{"formula": "L12 Fe₃Ge", "case": "+3% biaxial strain in the (001) plane", "measured": "unstrained Fe3Ge (Pm-3m): ordered moment 2.2 μB (for Fe, by magnetisation measurements)", "xc": "vdW-DF2", "density of states N(E) averaged over approximately E_F ± 0.2 eV [states/eV per atom]": 0.771, "average Fermi velocity [10⁵ m/s]": 2.939, "electron spin polarization in an energy window around E_F [%]": -19.55, "largest atomic spin magnetic moment [Bohr magnetons]": 2.386}
{"formula": "intermetallic RhCo₃Ag₃Cu", "sg": "P-4m2", "xc": "DFT (PBEsol)", "density of states N(E) averaged over approximately E_F ± 0.2 eV [states/eV per atom]": 1.109, "electron spin polarization in an energy window around E_F [%]": -68.55, "largest atomic spin magnetic moment [Bohr magnetons]": 1.782, "magnetocrystalline anisotropy per atom (positive favours an easy axis over an easy plane) [meV per atom]": -0.109, "magneto-crystalline anisotropy energy (MAE) per volume (positive values favour an easy axis) [MJ/m³]": -1.317, "orbital magnetic moment of the most magnetic element [Bohr magnetons]": 0.102}
{"formula": "intermetallic Sc₂PtCu₂", "sg": "I4/mmm", "xc": "rMS-RPBEl", "density of states N(E) averaged over approximately E_F ± 0.2 eV [states/eV per atom]": 0.369}
{"formula": "RhPt5", "sg": "Cmmm", "xc": "BLYP", "density of states N(E) averaged over approximately E_F ± 0.2 eV [states/eV per atom]": 1.872}
{"formula": "YCuPb", "sg": "P63/mmc", "xc": "PBEsol+SOC", "density of states N(E) averaged over approximately E_F ± 0.2 eV [states/eV per atom]": 0.360}
{"formula": "intermetallic Ta₆VRu", "sg": "I4/mmm", "xc": "DFT (PBEsol)", "density of states N(E) averaged over approximately E_F ± 0.2 eV [states/eV per atom]": 0.934}
{"formula": "CsRbIrCl4Br2", "sg": "I-4m2", "case": "+3.6% biaxial strain in the (001) plane", "xc": "PBEsol+SOC", "remark": "doubtful: the average over energy may be far from the value at the Fermi level itself, and can even change the other way", "density of states N(E) averaged over approximately E_F ± 0.2 eV [states/eV per atom]": 0.452}
{"formula": "PbLa3Te4", "sg": "Cmmm", "xc": "TM", "density of states N(E) averaged over approximately E_F ± 0.2 eV [states/eV per atom]": 0.708}
{"formula": "calcium zinc aluminum silicide Ca₂Zn₄AlSi₃", "sg": "C222", "xc": "optB86b-vdW", "remark": "doubtful", "density of states N(E) averaged over approximately E_F ± 0.2 eV [states/eV per atom]": 0.216}
{"formula": "intermetallic AgZn₅", "sg": "Cmmm", "xc": "N12", "density of states N(E) averaged over approximately E_F ± 0.2 eV [states/eV per atom]": 0.294}
{"formula": "intermetallic TaCo₄Al₅", "sg": "P4/mmm", "case": "+0.5% biaxial strain in the (001) plane", "xc": "DFT (PBEsol)", "density of states N(E) averaged over approximately E_F ± 0.2 eV [states/eV per atom]": 0.499, "E_strain [meV per atom]": 0.671, "mean in-plane normal stress in the tension-positive convention [GPa]": 1.549}
{"formula": "cobalt titanium silicide Co₂TiSi₂", "sg": "I4/mmm", "case": "on the lattice of Co2HfSi2", "xc": "WC", "density of states N(E) averaged over approximately E_F ± 0.2 eV [states/eV per atom]": 0.614}
{"formula": "intermetallic NiTaMo₄", "sg": "Cmmm", "xc": "DFT (PBEsol)", "density of states N(E) averaged over approximately E_F ± 0.2 eV [states/eV per atom]": 1.111}
{"formula": "titanium chromium nitride Ti₄CrN₄", "sg": "I4/m", "case": "+3.6% biaxial strain in the (001) plane, other dimensions held", "xc": "DFT (PBEsol)", "density of states N(E) averaged over approximately E_F ± 0.2 eV [states/eV per atom]": 0.517, "electron spin polarization in an energy window around E_F [%]": -24.55, "largest atomic spin magnetic moment [Bohr magnetons]": 1.471, "E_strain [meV per atom]": 41.82, "mean in-plane normal stress in the tension-positive convention [GPa]": 15.10}
{"formula": "intermetallic CrRuPd₆", "sg": "P4/mmm", "xc": "HSE06 hybrid DFT", "density of states N(E) averaged over approximately E_F ± 0.2 eV [states/eV per atom]": 0.625, "electron spin polarization in an energy window around E_F [%]": 5.25, "largest atomic spin magnetic moment [Bohr magnetons]": 3.675}
{"formula": "intermetallic CoAu₂AgIn", "sg": "P3m1", "xc": "OFR2", "density of states N(E) averaged over approximately E_F ± 0.2 eV [states/eV per atom]": 0.852, "electron spin polarization in an energy window around E_F [%]": -57.56, "largest atomic spin magnetic moment [Bohr magnetons]": 1.457}